With r2SCAN, we obtain for hexagonal Zr2NiP2 (P6_3/mmc) a volume of 16.1 Å³ per atom. With r2SCAN+rVV10, we obtain for tetragonal Na3LiPd2H12 (P-4m2) a volume of 9.9 Å³ per atom. Calculations on tetragonal Y4Se3S (I4/mmm) with r2SCAN+rVV10 yield a volume of 23.0 Å³ per atom. Calculations on orthorhombic Hg3FeS4 (Pmm2) with r2SCAN yield a volume of 24.1 Å³ per atom. With r2SCAN+rVV10, we obtain for Bi2CdTe4 (R-3m) a volume of 32.9 Å³ per atom. With r2SCAN+rVV10, we obtain for orthorhombic Tl4BaSe7 (Pmn2_1) a volume of 30.4 Å³ per atom. Calculations on monoclinic CsRbBi2 (P2_1) with r2SCAN yield a volume of 49.6 Å³ per atom. With r2SCAN+rVV10, we obtain for Al4GeTe (P4/nmm) a volume of 20.1 Å³ per atom. With r2SCAN, we obtain for orthorhombic Cu3Mg4Hg4Ga3Te14 (C222) a volume of 31.4 Å³ per atom. Calculations on cubic PrOs2 (Fd-3m) with r2SCAN yield a volume of 19.0 Å³ per atom. In experiments on it, the volume is 18.75 Å³/atom (diffraction). With r2SCAN, we obtain for monoclinic TaNb5C6 (C2/m) a volume of 11.2 Å³ per atom. With r2SCAN, we obtain for TaSb (P-6m2) a volume of 21.0 Å³ per atom. Calculations on Ba2MnTe6 (Amm2) with r2SCAN+rVV10 yield a volume of 34.4 Å³ per atom. Calculations on K6(XeO6)(O2) (P-1) with r2SCAN yield a volume of 17.6 Å³ per atom. Calculations on trigonal Pb2GeO6 (P321) with r2SCAN yield a volume of 12.2 Å³ per atom. Calculations on tetragonal AlZrTe (P4/nmm) with r2SCAN+rVV10 yield a volume of 22.2 Å³ per atom.